[PBEsol+DMFT] TaNi2Te2 (tantalum nickel telluride) in Pnma: calculated energy band gap = 0.00 eV
[r²SCAN+D3(BJ)] Ti3AlO in Cmcm, (110) surface, 8.7 Å film: calculated energy band gap = 0.00 eV
[hybrid DFT (HSE06)] MgZr3 in Pmmn: calculated energy band gap = 0.00 eV
[HISS] Ta3RhPt2 in P4/mmm: calculated energy band gap = 0.00 eV
[mBEEF] intermetallic HfPt2Au, (110)-cut slab, approximately 12 Å thick, with Ag on the outermost Au sites: calculated energy band gap = 0.00 eV
[hybrid DFT (HSE06)] Na2HgSnSe4 (sodium mercury tin selenide) in I-4, (100) surface, 16.8 Å slab: calculated energy band gap = 2.13 eV
[hybrid DFT (HSE06)] CdSn3Se4 (cadmium tin selenide) in R-3m, (10-10) surface, 6.0 Å slab: calculated energy band gap = 0.33 eV
[HSEsol] InAl3N2P2 in P3m1, (11-20) surface, 3.5 Å slab: calculated energy band gap = 2.59 eV
[hybrid DFT (HSE06)] intermetallic ScAu5, (010)-cut slab, thickness ≈ 8 Å: calculated energy band gap = 0.00 eV
[hybrid DFT (HSE06)] alpha-UO3 in P-3m1: calculated energy band gap = 3.09 eV [experiment: UO3 (P-3m1): band gap = 2.26 eV (film, UV-vis spectroscopy)]
[HISS] ScTa2Ru in Immm: calculated energy band gap = 0.00 eV
[HISS] NaBC in P63/mmc, (11-20) surface, 7.0 Å slab: calculated energy band gap = 2.03 eV
[DFT-PBEsol] Ag2HgSnS3Te in Cm, (010) surface, 8.2 Å slab: calculated energy band gap = 1.28 eV
[DFT (r2SCAN)] intermetallic CoPt2Ni in I4/mmm, (100) surface, 5.7 Å slab: calculated energy band gap = 0.00 eV
[HSE06+D3(BJ)] TaNiTe2 in Pmna, sheet, 1 layer: calculated energy band gap = 0.00 eV
[mBEEF] RuWO5 (ruthenium tungsten oxide) in Pmma: calculated energy band gap = 0.00 eV